## monoclinic GeO in P2₁/c
r2SCAN results
formation energy: -1.23 eV per atom
experimental value: GeO (phase not stated): formation enthalpy = -262 kJ/mol (298 K)

## SiO2: α-quartz with 1 N and 3 O added, in charge state −1, structure bf0919
Our DFT code (PBEsol) results
energy from the start: -1.85 eV

## WSe2, doped with 10^20.7 cm⁻³ Ta, grown at 1100 °C with anion share 0.5
VASP (PBEsol) results
remark: in holes, at the solubility limit
log10 of the doping limit per cm³: 21.21

## orthorhombic YFeC₂ in Amm2
r2SCAN results
density: 5.63 g/cm³
energy above competing phases: 28 meV/atom
cohesive energy: 6.29 eV/atom
states at Fermi level: 0.04 per eV per atom

## Ba2ZnN2 in I4/mmm
r2SCAN+rVV10 results
volume: 22.1 Å³ per atom
experimental value: volume = 22.51 Å³/atom (diffraction)

## orthorhombic Cu₂ZnSiS₄ in Pnma
r2SCAN+rVV10 results
volume: 18.1 Å³ per atom
experimental value: Cu2ZnSiS4 (Pmn21): volume = 18.26 Å³/atom (296 K, diffraction)

## LaNi4Cd in P63mc
r2SCAN results
volume: 15.2 Å³ per atom

## Y2O2(TeO3) in P21/m
r2SCAN results
formation energy: -2.87 eV per atom

## tetragonal Ru₄AlSi₃ in I4/mmm, Hᵢ
r2SCAN results
binding energy of one added H atom: -1.27 eV
volume that one added H atom takes up: 4.3 Å³
change of the cell's net moment with one H atom added: 0.00 μB

## rhombohedral ordered Zr₀.₅Ti₀.₅N in R3̄m, compare: mixture
LDA against the same mixture results
energy in LDA above the mixture of its competing phases: 54 meV per atom

## rhombohedral SrCeN₂ in R3̄m
r2SCAN results
mean surface energy of the equilibrium shape: 0.69 J/m²
share of the equilibrium shape on its main form of face: 100 %
flatness of the equilibrium shape: 1
elongation of the equilibrium shape: 1.01
sphericity of the equilibrium shape: 0.81
formation energy of a 5 nm particle: -1.289 eV per atom

## layer of Pd₃Au on the (0001) face of rhenium (strain −0.5%, temperature 180 °C)
Our DFT code (PBE) results
lowest exchange energy with the second layer: 1.37 eV
CO adsorption energy: -1.16 eV
M-CO stretch of atop CO: 400 cm⁻¹
C-O stretch of atop CO: 2050 cm⁻¹

## cubic YCuPb(100) in F4̄3m
r2SCAN results
remark: on (100), nearest to Cu
energy of CH4's fragments side by side in r2SCAN: -0.35 eV

## 4H-SiC, doped with 10^20.5 cm⁻³ Al, grown at 2200 °C with anion share 1
HSE06 with charged-cell correction results
acceptor level: 0.213 eV

## ThZnAsN in R-3m
HSE06+D3 results
magnetic moment: 0.00 μB per atom

## CaPd3 in Pm-3m, interstitial H
BEEF-vdW results
binding energy of one added H atom: 0.27 eV
volume that one added H atom takes up: 2.3 Å³
change of the cell's net moment with one H atom added: 0.00 μB